Simulation summary

InGa3Se4 in Cm, +0.8% biaxial strain in the (100) plane by rev-vdW-DF2 (remark: doubtful: the gap is so narrow that the bands may be inverted) → average electron effective mass 0.06 m_0
Ni3Al2Sb2 in Cm, +1.2% shear strain between [001] and [010] by MACE-MPA-0 (machine-learned potential) → energy relative to the unstrained structure 0.436 meV atom⁻¹, shearing stress 0.717 GPa
VF2Cl in P4/mmm, +0.5% biaxial strain in the (110) plane by DFT (PBE) → a-axis length 3.890 Å, c 4.800 Å, mass density 2.843 g/cm³, mean nearest-neighbour distance 2.059 Å, smallest first-neighbour distance of chlorine 2.400 Å, longest center-to-vertex distance in the Cl coordination polyhedron 2.400 Å
Sn5Ge3 in P-43m, +2.4% biaxial strain in the (001) plane by LAK → density of electronic states g(E) within roughly 0.2 eV on either side of the Fermi level 0.016 states/eV per atom
TaReS4 in P-6m2 by PBE+D3(BJ) → mass density 7.666 g/cm³, mean nearest-neighbour distance 2.425 Å, a-axis length 3.262 Å, c 11.64 Å, ⟨d⟩ from the Re site to its 6 NNs 2.394 Å
BaZnBiF in P4/nmm by DFT-LDA → average volume per atom 23.1 A^3/atom
Ir2NiCuAl8 in C222 by SevenNet-0 (machine-learned potential) → lowest optical-branch frequency at the BZ center (negative for an imaginary mode) 36.95 cm-1
Zr2PtNiSn2 in R3m, -3% uniaxial strain along [1-100] by DFT (PBE) (remark: doubtful) → average electron effective mass 0.96 m_0
Sc3InN4 in Cmmm by DFT (PBE) → average volume per atom 11.9 A^3/atom
ZrTiNbN3 in Imm2, -1.5% uniaxial strain along [100] by PET-OMAD-S (machine-learned potential) → energy relative to the unstrained structure 2.226 meV atom⁻¹, longitudinal stress in uniaxial tension (+) or compression (−) -4.590 GPa
Nb3RuN4 in P3m1, +1.5% biaxial strain in the (0001) plane, other dimensions held by MACE-MPA-0 (machine-learned potential) (remark: doubtful: it relaxed to a cell whose proportions differ from the given one's by over 8%) → energy relative to the unstrained structure 4.597 meV atom⁻¹, mean in-plane stress (negative in compression) 3.992 GPa
Cs2TaNbO6 in P4/mmm by DFT (PBE) → average volume per atom 14.2 A^3/atom
Ge2SnTiO6 in R3m by MACE-MPA-0 (machine-learned potential) (remark: without LO-TO splitting) → highest Γ-point phonon frequency 677 cm-1
Y6TaNbO14 in C2/m, +1.5% biaxial strain in the (010) plane, other dimensions held by DFT (PBE) (remark: doubtful) → average electron effective mass 2.48 m_0
NaLiTa2O6 in R3, -4.5% uniaxial strain along [11-20] by PET-OMAD-S (machine-learned potential) → energy relative to the unstrained structure 14.11 meV atom⁻¹, longitudinal stress in uniaxial tension (+) or compression (−) -8.736 GPa
Cs2AgGaCl6 in P-3m1, +2.4% uniaxial strain along [0001], other dimensions held by PW91 (remark: doubtful) → hole conductivity effective mass (directional harmonic mean) 4.467 m_0
Ba3N in P63/mcm by PBE+D3 → average volume per atom 44.8 A^3/atom
GeZrCSn in Pmm2 by rSCAN → density of electronic states g(E) within roughly 0.2 eV on either side of the Fermi level 0.459 states/eV per atom, mean Fermi velocity ⟨vF⟩ 4.733 10⁵ m/s
FePt2Ni5 in P4/mmm, -0.75% biaxial strain in the (001) plane by EAM (force field) → average volume per atom 11.5 A^3/atom
TiPtTe4 in P2/m, at 2 GPa by PBE+D3(BJ) → a-axis length 5.728 Å, b-axis lattice constant 3.881 Å, c 6.626 Å, mass density 8.494 g/cm³, mean nearest-neighbour distance 2.711 Å, smallest first-neighbour distance of platinum 2.681 Å
ZrS in P4/nmm, -1.5% biaxial strain in the (001) plane by rev-vdW-DF2 → density of electronic states g(E) within roughly 0.2 eV on either side of the Fermi level 0.683 states/eV per atom, energy relative to the unstrained structure 7.993 meV atom⁻¹, mean in-plane stress (negative in compression) -4.129 GPa
GaAl3P2As2 in Pmm2 by HSE06@PBE → theoretical bandgap energy 1.92 eV
Pb3SnTe4 in Cmmm by r2SCAN meta-GGA → average volume per atom 34.3 A^3/atom
hexagonal diamond Si in P63/mmc by SCC-DFTB (tight binding) → average volume per atom 20.4 A^3/atom; vs lab value: Si (Fd-3m): volume 20.02 Å³/atom (298 K, diffraction)
CdI2-type HfS2, +3.38% shear strain between [1-100] and [11-20] by DFT-LDA → energy relative to the unstrained structure 4.609 meV atom⁻¹, shearing stress 2.107 GPa
TiMoRu3Co3 in P4mm, at 2 GPa by PET-MAD-S 1.6 (machine-learned potential) → average volume per atom 12.6 A^3/atom
InGaAlAs3 in P3m1, on the lattice of InGaAlSb3 by DFT (PBE) → VRH shear modulus G 22.51 GPa, Young's modulus (Voigt–Reuss–Hill average) 44.89 GPa, elastic constant C11 44.93 GPa, elastic constant C12 0.95 GPa, elastic constant C13 -2.05 GPa, elastic constant C33 50.30 GPa
Mo3Ti4N7 in C2/m by PET-OMAD-S (machine-learned potential) → bulk modulus 279 GPa
SrBr2 in Fm-3m, on the lattice of SrCl2 by DFT (PBEsol) → bulk modulus 65 GPa
WS3 in P6/mmm by PBE+D3(BJ) → density of electronic states g(E) within roughly 0.4 eV on either side of the Fermi level 0.533 states/eV per atom, energy per atom referenced to the P4/nmm structure 15.60 meV atom⁻¹
MgF2 in P3_121 by DFT (PBEsol) (remark: without LO-TO splitting) → highest Γ-point phonon frequency 620 cm-1; vs lab value: MgF2 (rutile, P42/mnm): highest zone-centre phonon 511.2 cm⁻¹ (single crystal, 300 K, Raman spectroscopy)
TaRuO4 in P2_1/c, +3.6% uniaxial strain along [001] by DFT (PBEsol) (remark: doubtful) → density of electronic states g(E) within roughly 0.4 eV on either side of the Fermi level 0.548 states/eV per atom, degree of spin polarisation around EF -20.39 %